Calculations on the (110) surface of MgVCo2 (space group P4/mmm) (8.1 Å film) with r²SCAN+rVV10 (remark: doubtful) yield a WF of 4.5 eV.
Calculations on the (010) surface of Ir6Zn5Ge (space group Cmmm) (6.4 Å film) with r²SCAN+SOC yield a density of electronic states g(E) within roughly 0.2 eV on either side of the Fermi level of 0.684 states/eV per atom.
Calculations on SrAuAg(11-20) surface (space group No. 187) (9.4 Å thick film) with DFT (PBEsol) (remark: doubtful) yield a WF of 3.5 eV.
Calculations on a tellurium substitutional on phosphorus (Te_P) (site 2 of 2) in HgP2 (space group No. 8) (sublattice concentration 1/24) with rVV10 yield a calculated widest band gap in the vicinity of the Fermi level of 0.286 eV and a calculated HOMO-LUMO energy gap ΔEHL of 0.000 eV.
With r2SCAN meta-GGA, we obtain for a neutral tantalum antisite on the tungsten site (Ta_W) in TaWRu6 (space group No. 123) (32-atom supercell, elemental reference states) an E_f of -0.7 eV.
With optPBE-vdW, we obtain for ScAgSe2 (space group No. 19) (remark: doubtful: it includes the strain energy of another functional's geometry) an E_form of -1.1 eV/atom.
With DFT (PBEsol), we obtain for a neutral aluminum antisite on the indium site (Al_In) in In3GaAl2N6 (space group No. 146) (24-atom supercell, elemental reference states) an E_f of -3.2 eV.
Calculations on MgLa2N2(110) surface (space group No. 139) (10.6 Å thick film) with HSE06 hybrid DFT yield a WF of 2.2 eV.
Calculations on Re substituting for Mo in TiMoSi (space group Pnma) (1 in 8) with r2SCAN meta-GGA yield a density of electronic states g(E) within roughly 0.4 eV on either side of the Fermi level of 0.518 states/eV per atom.
Calculations on Sr2AgGa (space group P4/mmm) with DFT (PBEsol) (remark: without LO-TO splitting) yield a highest optical phonon frequency at Γ of 122 cm⁻¹.
With r2SCAN meta-GGA, we obtain for neutral interstitial nitrogen (N_i) in Zr4NbCN4 (space group No. 8) (30-atom supercell, elemental reference states) an E_f of 2.4 eV.
Calculations on Sc2Te3 (space group No. 167) with PET-OMat-S (machine-learned potential) yield a V/N of 31 Å^3/atom. When Sc2Te3 (Fddd) is measured, the volume is 29.41 Å³/atom (298 K, diffraction).
Calculations on the (100) surface of Ag4Al3 (space group Immm) (4.6 Å film) with DFT (PBEsol) yield an E_surf of 1.2 J m⁻².
Calculations on the (11-20) surface of NiCuF6 (space group R-3) (4.9 Å film) with DFT (PBEsol) yield an E_vac − E_VBM of 8.9 eV.
With DFT-LDA, we obtain for Ag3LaGa2O6 (space group No. 12) (remark: doubtful: it includes the strain energy of another functional's geometry) an E_form of -1.6 eV/atom.
With HISS, we obtain for W4Mn (space group I4/m) a density of electronic states g(E) within roughly 0.2 eV on either side of the Fermi level of 0.475 states/eV per atom, a spin polarisation of the electronic states near the Fermi level of -3.58 % and a largest on-site spin moment of 3.874 Bohr magnetons.
Calculations on the (010) surface of Ca6SeTe5 (space group C2/m) (6.6 Å film) with HSE06 hybrid DFT yield a calculated smallest valence-to-conduction band gap at the same k-point of 1.713 eV.
With r²SCAN+SOC, we obtain for the (110) surface of MgAg2Zn (space group Fm-3m) (4.5 Å film) (remark: doubtful: it includes the strain energy of another functional's geometry) an E_surf of 0.9 J m⁻².
Calculations on a 2D slab of CrClBr2 (space group No. 12) (2-layer-thick film) with LAK yield an electron affinity χ of 4.8 eV.
Calculations on Au substituting for Pt (site 1 of 4) in Ca2Pt7ZnP3 (space group I-4m2) (1 in 14) with HSE06 hybrid DFT yield a density of electronic states g(E) within roughly 0.4 eV on either side of the Fermi level of 0.245 states/eV per atom.
With r²SCAN+SOC, we obtain for a copper substitutional on magnesium (Cu_Mg) (site 1 of 2) in Mg3HfZr12 (space group No. 123) (sublattice concentration 1/6) (remark: doubtful: it includes the strain energy of another functional's geometry) a substitutional energy of 0.3 eV.
With DFT (PBEsol), we obtain for a 2D slab of Hf2ZrS2Se4 an electron affinity χ of 5.2 eV.
With r²SCAN-L, we obtain for a neutral tellurium antisite on the selenium site (Te_Se) (site 1 of 4) in Cd6SSe4Te (space group No. 8) (36-atom supercell, elemental reference states) (remark: doubtful: it includes the strain energy of another functional's geometry) an E_f of 0.5 eV.
With r²SCAN+SOC, we obtain for BaAs2Te2Se6(110) surface (space group No. 2) (13.0 Å thick film) (remark: doubtful: it includes the strain energy of another functional's geometry) an E_surf of 0.1 J m⁻².
Calculations on V2Fe4Ni3Pt3 (space group I4/mmm) with PBEsol+DMFT yield a maximum dynamically screened moment of a d shell in the paramagnetic state of 2.280 Bohr magnetons and a largest instantaneous d-shell magnetic moment of 2.616 Bohr magnetons.
Calculations on Fe5AlSi4(110) surface (space group No. 123) (7.8 Å thick film) with r2SCAN meta-GGA yield a WF of 4.9 eV.
Calculations on Co4Pd3Pt (space group Cm) with DFT (PBEsol) yield an average distance d_avg from Pt to the 13 nearest atoms of 2.685 Å and an average distance d_avg from Pd to the 13 nearest atoms of 2.685 Å.
With r²SCAN+D3(BJ), we obtain for a molybdenum substitutional on phosphorus (Mo_P) in PH4I (space group No. 129) (sublattice concentration 1/8) (remark: doubtful: the result may have an error that comes from the set-up or the analysis) a largest on-site spin moment of 0.491 Bohr magnetons.
Calculations on TiRuIrAl(110) surface (space group No. 216) (8.5 Å thick film) with r2SCAN meta-GGA yield an E_surf of 2.8 J m⁻².
Calculations on LaAu6(100) surface (space group No. 15) (7.7 Å thick film) with HSE06 hybrid DFT yield a WF of 4.6 eV.
Calculations on Ta3W4 (space group No. 139) with HSE12 yield a density of electronic states g(E) within roughly 0.2 eV on either side of the Fermi level of 0.441 states/eV per atom.
Calculations on the (110) surface of SnS (space group I4/m) (11.8 Å film) with MS-PBEl (remark: doubtful: it includes the strain energy of another functional's geometry) yield an E_surf of 0.0 J m⁻².